PBEsol gives ScIn2AlO6 (R3, No. 146) (biaxially strained by +1.2% in the (0001) plane) a calculated band gap of 2.73 eV.
As measured, HfSiO4 (amorphous) at ambient pressure has a band gap of 6.0 eV. HSE06@PBE predicts that HfSiO4 (C2, No. 5) (at 4 gigapascals) has a calculated band gap of 6.90 eV.
SCAN gives KLiNb2O6 (R3m, No. 160) (biaxially strained by -1.6% in the (0001) plane) a calculated band gap of 2.47 eV.
LDA predicts that LiYZr2O6 (Amm2, No. 38) has a calculated band gap of 3.34 eV.
HSE06@PBE gives Na2H2OS (Pm, No. 6) a calculated band gap of 3.99 eV.
Experiment gives CsAu (Pm-3m) at ambient pressure an optical gap of 2.6 eV (optical absorption). HSE06@PBE predicts that B2 CsAu (at 4 gigapascals) has a calculated band gap of 0.85 eV.
PBEsol gives ordered Hf0.25Zr0.75O2 (P-4m2, No. 115) (biaxially strained by +2.25% in the (100) plane) a calculated band gap of 4.05 eV.
PBEsol gives Ga5AlP3As3 (Cm, No. 8) (+2% axial strain in the [100] direction) a calculated band gap of 0.95 eV.
WC predicts that WMoN2 (P63/mmc) (+0.75% uniaxial strain along [0001]) has a calculated band gap of 0.00 eV.
SCAN gives TaNbN (P4/nmm) a calculated band gap of 0.00 eV.
r2SCAN predicts that GaAl2As2P (P3m1) has a calculated band gap of 1.62 eV.
HSE06@PBE predicts that AsF5 (I4/m, No. 87) has a calculated band gap of 6.05 eV.
GW (G0W0@PBE) gives Cu2ScGaO4 (P-3m1, No. 164) a calculated band gap of 1.96 eV.
r²SCAN+rVV10 gives LiPbN (P42/mmc, No. 131) (at 4.5 gigapascals) a calculated band gap of 0.00 eV.
HSE06@PBE predicts that KLiBi2O6 (R3) (on the lattice of KLiNb2O6) has a calculated band gap of 1.30 eV.
HSE06@PBE gives SnZrO3 (P4mm, No. 99) a calculated band gap of 2.14 eV.